DFT results

- GaInSb2 (P-4m2): LDA average volume per atom 30.7 Å3/atom
- CsKS2 (Imm2): PBEsol average electron effective mass 0.71 m_e
- N6Si3Y2 (C2/m): PBEsol Hill shear modulus 81.07 GPa, isotropic Young's modulus in the Voigt–Reuss–Hill (VRH) scheme 205.0 GPa, ω_max(Γ) of the simulation cell 967.4 cm⁻¹, Poisson's ratio (Voigt–Reuss–Hill average) 0.264, vL (polycrystal) 7.740 km/s, aggregate shear-wave velocity VS 4.381 km/s
- CaPtMnSi2 (I-4m2): PET-OMat-S (machine-learned potential) (remark: without LO-TO splitting) highest-frequency Γ mode without LO–TO splitting 376 cm⁻¹
- β-N4Si3, [0001]–[11-20] shear strain: +2.25%: N12-SX computed bandgap 6.08 eV [experimental value: unstrained N4Si3 (amorphous): band gap 5.0 eV (stoichiometric)]
- Ga2Ni2Si (P-3m1): r²SCAN lowest ω_opt(Γ) (< 0 if imaginary) 145.2 cm⁻¹
- BrClH2K4 (P2/m), +3% biaxial (001) strain at constant perpendicular cell length: DD-RSH-CAM computed bandgap 6.47 eV
- NiCu2 (I4/mmm), -2.4% uniaxial strain along [110], other dimensions held: optPBE-vdW lowest ω_opt(Γ) (< 0 if imaginary) 151.8 cm⁻¹
- Au5Sn (P-1): r²SCAN density of states N(E) averaged over approximately EF ± 0.4 eV 0.307 states/eV per atom, ω_max(Γ) of the simulation cell 123.9 cm⁻¹
- Ca2La2Rh (P4/mmm): PBEsol density of states N(E) averaged over approximately EF ± 0.2 eV 0.989 states/eV per atom, Hill shear modulus 17.71 GPa, isotropic Young's modulus in the Voigt–Reuss–Hill (VRH) scheme 45.84 GPa, second-order elastic constant C11 77.11 GPa, second-order elastic constant C12 24.41 GPa, second-order elastic constant C13 19.52 GPa
- BCl2CsO3Zn2 (R32): PBEsol formation energy -1.89 eV/atom
- SeTe3Zn4 (P3m1): PBEsol formation energy -0.44 eV/atom
- Sr2ZnHg3Al4 (Amm2): PBEsol density of states N(E) averaged over approximately EF ± 0.4 eV 0.351 states/eV per atom, ω_max(Γ) of the simulation cell 271.2 cm⁻¹, ΔH_mix relative to SrZn2Al2 (I4/mmm) and SrHg2Al2 (I4/mmm) -8.108 meV/atom
- Al5As2N2Sb (R3m): rSCAN (remark: doubtful: it includes the strain energy of another functional's geometry) formation energy -0.43 eV/atom
- Cs3NaMo2O8 (P-3m1): r²SCAN formation energy -2.28 eV/atom [experimental value: formation enthalpy -3000 kJ/mol for Cs3NaMo2O8 (glaserite type, powder, 298.15 K, solution calorimetry in 2 M HNO3)]
- Na2O6TeTi (R-3): r²SCAN formation energy -2.11 eV/atom